DFT results

Compound; Symmetry; Theory; Result; experiment
VSI; P2_1/m; r2SCAN+rVV10; "density 4.54 g/cm³; energy above competing phases 30 meV/atom; cohesive energy 4.13 eV/atom"; -
rhodium(III) oxide hydroxide; P2_12_12_1; DFT-r2SCAN; volume 8.2 Å³ per atom; -
anti-Ruddlesden-Popper Ca4Sb2O; -; r2SCAN+rVV10; "shear modulus 38 GPa; Young's modulus 93 GPa"; -
MgSrSi; Pnma; DFT-r2SCAN; volume 25.4 Å³ per atom; -
beta-tellurium(VI) oxide; -; diffusion Monte Carlo on cohesion (with LDA's fixed nodes); cohesive energy by diffusion Monte Carlo 3.26 eV per atom; -
Li3NbO4; Pnma; DFT-HSE06; "computed least direct gap 6.88 eV; density 3.17 g/cm³; energy above competing phases 6 meV/atom"; -
PaScRa2O6; Fm-3m; DFT-PBE; net moment 0.00 μB per atom; -
CoSr2O4; I4/mmm; DFT-PBEsol; "density 5.72 g/cm³; states at Fermi level 0.48 per eV per atom"; -
magnesium diazide; Ama2; DFT-HSE06; computed least direct gap 5.86 eV; -
cobalt(II) chromate; I-4; r2SCAN+U; volume 20.0 Å³ per atom; CoCrO4 (Cmcm): volume 11.92 Å³/atom (diffraction)
barium monoferrite; Cc; r2SCAN+U; "largest atomic moment 3.69 μB; magnetisation 0.00 T; lead of parallel spins over the best other order -319 meV per magnetic atom"; BaFe2O4 (gamma, stuffed tridymite, orthorhombic Cmc2_1, Cmc21): ordered moment 3.74 μB (for Fe, 300 K, neutron powder diffraction)
Rh2SrAs2; I4/mmm; r2SCAN+rVV10; "shear modulus 35 GPa; Young's modulus 92 GPa"; -
Hg6Ge3Se11; P1; DFT-r2SCAN; volume 28.6 Å³ per atom; -
NaIn3As2Te2; Pmc21; r2SCAN+rVV10; volume 32.3 Å³ per atom; -
FeLiK2Cl6; P2_1/c; r2SCAN+U+rVV10; density 2.51 g/cm³; -
MoVO3; R3c; r2SCAN+U+rVV10; net moment 0.00 μB per atom; -